hafnium zirconium bismuth arsenide (Hf3ZrBi2As2) (P3m1, #156) by optB88-vdW -> cell volume per atom 23 Å^3/atom
C4H6N6O3 (C2/c, #15), under 3 GPa by rVV10 -> cell volume per atom 8 Å^3/atom; vs expt.: C4H6N6O3 (C2/c) at ambient pressure: volume = 9.76 Å³/atom (100 K, diffraction)
NpCuPO (P4/nmm), +0.8% uniaxial strain along [001] by GGA-PBEsol -> cell volume per atom 14 Å^3/atom; vs expt.: unstrained NpCuPO (P4/nmm): volume = 14.57 Å³/atom (100 K, diffraction)
TiB (Pnma), +1.5% uniaxial strain along [100] by GGA-PBEsol -> cell volume per atom 10 Å^3/atom; vs expt.: unstrained TiB (Pnma): volume = 10.67 Å³/atom (diffraction)